Simulation summary

C15 CaIr₂ in Fd3̄m was studied in r2SCAN, where its net moment equals 0.15 μB per atom. Within HSE06, CuGaTeSe in Cc is found to have a calculated band gap of 1.29 eV. In experiments on CuGaTeSe (I-42d), the band gap is 1.4 eV (film, optical transmittance and reflectance). Within r2SCAN, the (101̄2) face of Co1 Cu1 Sc2 Sn2 in P3m1 is found to have an adsorption energy of whole CH4 in r2SCAN of -0.24 eV. Within r2SCAN, B24 Mo40 P1 in P422 (ISPIN = 1) is found to have an energy of formation of -0.34 eV per atom. Within r2SCAN, against HSE06's band edges, the hydrogen interstitial in Cu2 Se1 Si1 Te2 in Cmc2₁ is found to have a defect's donor level, below the conduction-band bottom of 0.82 eV, a defect's deepest level, from the nearer band edge of 0.19 eV, a defect's acceptor level, above the valence-band top of 0.19 eV and a formation energy of interstitial H⁺ at the valence-band top of 1.29 eV. Within r2SCAN, Lu2 O5 Zr1 in Cmcm is found to have an energy of a vacancy of O in a face of 6.63 eV. Within the study of a defect (r2SCAN+rVV10, against HSE06's band edges), the zinc interstitial in Ag1 Ga1 Se1 Te1 in I2₁2₁2₁ is found to have a defect's formation energy in mid-gap, under the growth that favours it of 2.27 eV and an interstitial's formation energy in mid-gap, from its element of 1.09 eV. Within HSE06, Ag2 Mg1 S4 Si1 in Pc is found to have a calculated least direct gap of 3.27 eV and a calculated band gap with spin-orbit coupling of 3.14 eV. The (110) surface of TiNbN2 in P4/mmm was studied in r2SCAN+rVV10, where its work function equals 2.99 eV. The (0001) face of Hg1 O8 Re2 in P3̄m1 was studied in band alignment in G0W0 (on r2SCAN's bands), where its ionisation energy by G0W0 equals 10.24 eV and its electron affinity by G0W0 at the most stable face equals 4.58 eV. Within r2SCAN, N2 Zr3 in R3̄m is found to have a volume of 14.6 Å³ per atom. Within r2SCAN, TiS in Fm-3m is found to have a calculated band gap of 0.00 eV.